Q: What does r2SCAN give for monoclinic Si7Ge (Cm)?
A: The a is 14.37 Å, the lattice constant b is 3.849 Å, the lattice parameter c is 6.661 Å and the ∠(a, c) of the conventional cell is 117.6 deg.

Task: estimate the PBE result for a (100) film of WP (about 9 Å thick).
Answer: a 3.270 Å, lattice constant b 6.249 Å, mean distance to the closest neighbouring atom 2.451 Å and thickness between the outermost atoms 7.493 Å

Task: estimate the PBEsol result for Sb substituting for Sn (next to 4 Sn) in SnGe (P3m1) (1 in 12).
Answer: a 4.333 Å, lattice parameter c 10.67 Å, mean distance between the dopant and its 4 nearest neighbours 2.822 Å and relative change in volume per atom 0.783 %

Q: What does PBE give for a Mg_Li center in orthorhombic LiC (Immm) (under -1.5% of biaxial strain in the (100) plane, 6.25% Mg)?
A: The a is 3.634 Å, the lattice constant b is 4.757 Å, the lattice parameter c is 5.286 Å, the mean distance between the dopant and its 2 nearest neighbours is 2.171 Å and the relative change in volume per atom is -0.937 %.

Task: estimate the PBEsol result for an In_Mg center in rhombohedral MgZnSi2O6 (R3) (1 in 4).
Answer: a 4.786 Å, lattice parameter c 14.07 Å, mean distance between the dopant and its 6 nearest neighbours 2.246 Å and relative change in volume per atom 4.131 %

Q: What does PBE give for half-Heusler LuPtBi (F-43m)?
A: The a is 6.676 Å, the mass per unit volume is 12.93 g/cm3, the mean distance to the closest neighbouring atom is 2.891 Å and the minimum interatomic distance is 2.891 Å.
In the lab, LuPtBi (F-43m) shows a = 6.58 Å (half-Heusler (MgAgAs type), single crystal, X-ray diffraction).

Task: estimate the r2SCAN result for rhombohedral HfTi4N5 (R-3m).
Answer: a 3.043 Å and lattice parameter c 37.13 Å

Task: estimate the PBE result for monoclinic TiNbO4 (P21/c).
Answer: a 5.631 Å, lattice constant b 4.769 Å, lattice parameter c 5.650 Å, mass per unit volume 4.968 g/cm3, mean distance to the closest neighbouring atom 2.004 Å and ∠(a, c) of the conventional cell 115.6 deg

Q: What does r2SCAN give for a Nb_Hf center in orthorhombic HfTiO4 (Pmc21) (1 in 4)?
A: The a is 3.902 Å, the lattice constant b is 9.188 Å, the lattice parameter c is 6.149 Å, the mean distance between the dopant and its 5 nearest neighbours is 1.925 Å and the relative change in volume per atom is -0.248 %.

Task: estimate the r2SCAN result for a Ga_Si center (site 2 of 4) in monoclinic CoPtNi2Si4 (Pm) (6.25% Ga).
Answer: a 5.209 Å, lattice constant b 3.347 Å, lattice parameter c 5.824 Å, mean distance between the dopant and its 8 nearest neighbours 2.510 Å and relative change in volume per atom 0.604 %

Task: estimate the PBE result for orthorhombic PtPdSi2 (Pmn21).
Answer: a 3.560 Å, lattice constant b 5.635 Å and lattice parameter c 6.066 Å

Task: estimate the PBEsol result for a Cu_Ni center in trigonal CoPtNi (P3m1) (25% Cu).
Answer: a 2.624 Å, lattice parameter c 6.221 Å, mean distance between the dopant and its 12 nearest neighbours 2.588 Å and relative change in volume per atom 0.556 %

Q: What does PBEsol give for a N_O center (site 2 of 3) in monoclinic GeSi2O6 (C2) (16.7% N)?
A: The a is 8.851 Å, the lattice constant b is 4.884 Å, the lattice parameter c is 5.506 Å, the mean distance between the dopant and its 2 nearest neighbours is 1.765 Å and the relative change in volume per atom is 0.995 %.

Q: What does PBEsol give for anatase-type SnO2 (I41/amd)?
A: The a is 4.015 Å, the lattice parameter c is 10.26 Å, the mass per unit volume is 6.051 g/cm3, the mean distance to the closest neighbouring atom is 2.065 Å and the mean nearest-neighbour (NN) distance of tin for a coordination number of 6 is 2.071 Å.
When SnO2 (cassiterite, P42/mnm) is measured, the density is 7.02 g/cm³.

Task: estimate the r2SCAN result for a W_Re center in cubic ReO3 (1 in 8).
Answer: a 3.752 Å, mean distance between the dopant and its 6 nearest neighbours 1.892 Å and relative change in volume per atom 0.456 %

Q: What does PBE give for a Ca_Li center (next to 2 Br and 4 Cl) in tetragonal Li2ClBr (P4/mmm) (1 in 16)?
A: The a is 3.836 Å, the lattice parameter c is 5.589 Å, the mean distance between the dopant and its 6 nearest neighbours is 2.818 Å and the relative change in volume per atom is 8.020 %.

Task: estimate the PBE result for Co substituting for Fe in marcasite FeTe2 (Pnnm) (12.5% Co) (remark: doubtful).
Answer: a 5.273 Å, lattice constant b 6.257 Å, lattice parameter c 3.896 Å, mean distance between the dopant and its 6 nearest neighbours 2.584 Å and relative change in volume per atom 0.473 %

Q: What does PBEsol give for rhombohedral VTaC2 (R-3m)?
A: The a is 3.055 Å, the lattice parameter c is 14.77 Å, the mass per unit volume is 10.68 g/cm3, the mean distance to the closest neighbouring atom is 2.134 Å and the minimum interatomic distance is 2.116 Å.

Task: estimate the PBEsol result for orthorhombic FeNiB2 (Amm2).
Answer: a 2.990 Å, lattice constant b 2.855 Å, lattice parameter c 7.272 Å, mass per unit volume 7.283 g/cm3, mean distance to the closest neighbouring atom 1.951 Å and minimum interatomic distance 1.823 Å

Q: What does PBE give for a W_Hf center in tetragonal HfZrN2 (P4/mmm) (1 in 8)?
A: The a is 3.222 Å, the lattice parameter c is 4.556 Å, the mean distance between the dopant and its 6 nearest neighbours is 2.300 Å and the relative change in volume per atom is -0.890 %.

Q: What does PBE give for Zn incorporated on the B sublattice in calcite-type aluminum orthoborate (R-3c) (1 in 8)?
A: The a is 4.573 Å, the lattice parameter c is 13.91 Å, the mean distance between the dopant and its 3 nearest neighbours is 1.798 Å and the relative change in volume per atom is 3.047 %.

Q: What does PBE give for cubic InN?
A: The a is 5.053 Å.
Measurements on InN (F-43m) find a = 4.98 Å (3C, 298 K).

Q: What does PBEsol give for a S_I center in trigonal CaH12O6I2 (P321) (1 in 4)?
A: The a is 8.304 Å, the lattice parameter c is 3.928 Å, the mean distance between the dopant and its 6 nearest neighbours is 2.347 Å and the relative change in volume per atom is -4.285 %.

Task: estimate the PBEsol result for hexagonal HfN (P63/mmc) (under +1% of biaxial strain in the (0001) plane).
Answer: a 3.155 Å and lattice parameter c 5.352 Å

Task: estimate the r2SCAN result for a C_As center in AlAs (1 in 16).
Answer: a 5.600 Å, mean distance between the dopant and its 4 nearest neighbours 1.999 Å and relative change in volume per atom -4.002 %

Q: What does PBEsol give for CrB-type YbSi (Cmcm)?
A: The a is 4.426 Å, the lattice constant b is 10.53 Å, the lattice parameter c is 3.834 Å, the mass per unit volume is 7.479 g/cm3, the mean distance to the closest neighbouring atom is 2.717 Å and the minimum interatomic distance is 2.415 Å.
Measurements on it find a = 4.19, c = 3.77 Å (on the paper's own axes) and a density of 8.169 g/cm³ (X-ray).

Task: estimate the r2SCAN result for a Ga_Hg center in trigonal BeCdHgSe3 (P3m1) (1 in 4).
Answer: a 4.074 Å, lattice parameter c 10.35 Å, mean distance between the dopant and its 4 nearest neighbours 2.467 Å and relative change in volume per atom -0.584 %

Task: estimate the PBE+D3(BJ) result for a Ge_As center (next to 6 Te) in monoclinic As2Te3 (C2/m) (1 in 12).
Answer: a 14.17 Å, lattice constant b 4.008 Å, lattice parameter c 9.734 Å, mean distance between the dopant and its 6 nearest neighbours 2.886 Å and relative change in volume per atom -0.499 %

Task: estimate the PBE+D3(BJ) result for trigonal Ga2SeS (P3m1).
Answer: a 3.694 Å, lattice parameter c 15.62 Å, mass per unit volume 4.507 g/cm3, mean distance to the closest neighbouring atom 2.418 Å and average layer-to-layer distance 7.808 Å

Task: estimate the PBEsol result for LiCl (Immm) (under +1.6% of biaxial strain in the (110) plane).
Answer: a 3.551 Å, lattice constant b 3.636 Å and lattice parameter c 5.142 Å

Task: estimate the PBEsol result for a Te_Cl center (8-fold site) in rhombohedral Cs6OCl4 (R-3c) (1 in 16).
Answer: a 13.23 Å, lattice parameter c 16.52 Å, mean distance between the dopant and its 8 nearest neighbours 3.711 Å and relative change in volume per atom 1.934 %

Q: What does PBEsol give for monoclinic InGa3P2Sb2 (Cm)?
A: The a is 7.213 Å, the lattice constant b is 4.168 Å, the lattice parameter c is 13.83 Å, the mass per unit volume is 5.105 g/cm3, the mean distance to the closest neighbouring atom is 2.500 Å and the mean nearest-neighbour (NN) distance of indium for a coordination number of 4 is 2.552 Å.